Calculated properties

- InAlO3 (Pm-3m): PBE (remark: without LO-TO splitting) highest zone-center phonon 759 cm-1
- Au₂AgSn (P6̄m2): SevenNet-l3i5 (machine-learned potential) (remark: without LO-TO splitting) highest zone-center phonon 150 cm-1
- Mg3Y2Bi4 (P-43m): MACE-MPA-0 (machine-learned potential) (remark: without LO-TO splitting) highest zone-center phonon 222 cm-1
- alpha2-Ti₃Al, +2.4% shear, axes [0001] and [11̄00]: PBEsol (remark: without LO-TO splitting) highest zone-center phonon 323 cm-1
- MgSc₂S₄ thiospinel: PET-MAD-S 1.6 (machine-learned potential) (remark: without LO-TO splitting) highest zone-center phonon 358 cm-1
- AgBiCl4 (C2/m): PET-MAD-S 1.6+D3(BJ) (machine-learned potential) (remark: without LO-TO splitting) highest zone-center phonon 245 cm-1
- Pt₄GeSi₃ (Pm): PET-OMat-S (machine-learned potential) (remark: without LO-TO splitting) highest zone-center phonon 392 cm-1
- Al₂AsP (P4̄m2): GFN1-xTB (tight binding) (remark: without LO-TO splitting) highest zone-center phonon 389 cm-1
- TiTaC (P3m1): SevenNet-l3i5 (machine-learned potential) (remark: without LO-TO splitting) highest zone-center phonon 641 cm-1
- O2-type LiCoO₂: PBEsol (remark: without LO-TO splitting) highest zone-center phonon 633 cm-1 [experiment: LiCoO2 (rhombohedral layered, R-3m): highest zone-centre phonon 595 cm⁻¹ (Raman spectroscopy)]
- WMoO6 (Amm2), +3% uniaxial strain along [010]: PBE (remark: without LO-TO splitting) highest zone-center phonon 947 cm-1
- GaAs, -0.75% biaxial strain parallel to (110): LDA (remark: without LO-TO splitting) highest zone-center phonon 277 cm-1 [experiment: unstrained GaAs (F-43m): highest zone-centre phonon 267.5 cm⁻¹ (zone-centre TO phonon)]